First-principles data

## Ni3CoFe8 (C2/m)
DFT (PBEsol) results
magnetization M: 2.06 μB per atom

## LiNbO3-type zinc metagermanate, +2% uniaxial strain along [11-20]
HSE06+BSE results
refractive index at 589 nm including excitonic effects: 2.070

## BaS2 (I4/mcm)
HSE06 hybrid DFT results
calculated electronic band gap: 2.25 eV
expt.: BaS2 (C2/c): band gap = 2.72 eV (nanostructure, diffuse reflectance)

## AgIn (Cmcm)
AM05 results
remark: doubtful
avg. Fermi velocity vF: 10.35 10⁵ m/s

## Lu4PbBaO8 (Amm2), +1.5% biaxial strain in the (001) plane
r2SCAN meta-GGA results
strain energy Es: 4.521 meV per atom
average in-plane stress (σxx + σyy)/2 (tensile > 0): 3.220 GPa

## AgCu3 (I4/mmm)
r2SCAN meta-GGA results
ρ: 9.578 g/cm^3
average nearest-neighbor distance ⟨dNN⟩: 2.634 Å
length of lattice vector a: 3.725 Å
unit-cell parameter c: 7.460 Å
average distance from the Ag site to its 12 nearest neighbors: 2.635 Å

## Pb2CuAs3 (Cc)
r2SCAN meta-GGA results
ρ: 7.082 g/cm^3
average nearest-neighbor distance ⟨dNN⟩: 2.496 Å
length of lattice vector a: 7.418 Å
b-axis length: 12.78 Å
unit-cell parameter c: 7.402 Å
lattice parameter β (conventional cell): 110.0 deg

## AgRb2Cl7 (I4/mmm)
r2SCAN meta-GGA results
formation energy per atom: -1.12 eV per atom

## In2ZrF6 (P-3m1)
rVV10 results
cell volume per atom: 17.7 Å3/atom

## Mo2WS5Te (P3m1), +0.5% biaxial strain in the (0001) plane
r2SCAN+D3(BJ) results
perpendicular strain ε⊥ along the (0001) normal: -0.358 %

## In2YRbF6 (R3), at 3 GPa
DD-RSH-CAM results
calculated lowest direct bandgap: 5.324 eV

## TiNbAu (P4/nmm), +1.6% uniaxial strain along [100]
MACE-MPA-0 (machine-learned potential) results
softest optical mode frequency at q = 0 (negative if unstable): 76.11 cm-1